DFT results

Q: What does DFT-PBE give for Pt4B3 (Cm)?
A: The D_calc is 13.86 g cm⁻³, the energy relative to competing phases is 98 meV/atom, the cohesive energy (E_coh) is 5.96 eV atom⁻¹ and the DOS(E_F) is 0.24 per eV per atom.

Task: estimate the DFT (r2SCAN) result for the lanthanum nickel iodide La2Ni2I (No. 12) (NM calculation).
Answer: volume 26.5 Å^3/atom

Q: What does DFT-PBE give for alpha-yttrium sulfide fluoride (No. 129)?
A: The total magnetic moment per atom is 0.00 μ_B/atom.

Q: What does DFT-PBE give for FNb2S2 (No. 12) (NM calculation)?
A: The formation enthalpy is -1.44 eV atom⁻¹.

Q: What does DFT (r2SCAN) give for the rhodium niobium oxide RhNbO4 (No. 109)?
A: The D_calc is 6.42 g cm⁻³ and the cohesive energy (E_coh) is 5.94 eV atom⁻¹.

Q: What does DFT (r2SCAN) give for zircon-type ytterbium orthovanadate?
A: The volume is 12.9 Å^3/atom.
When it is measured, the volume is 12.87 Å³/atom (diffraction).

Q: What does r2SCAN+U give for PbFCl-type ClOU?
A: The D_calc is 8.49 g cm⁻³ and the energy relative to competing phases is -97 meV/atom.
As measured, it has a density of 8.78 g/cm³ (tetragonal).

Q: What does derived from r2SCAN and from the RPA on formation and cohesion (on PBE's orbitals) give for rock salt lanthanum arsenide?
A: The formation-energy correction from the random phase approximation is 0.18 eV atom⁻¹.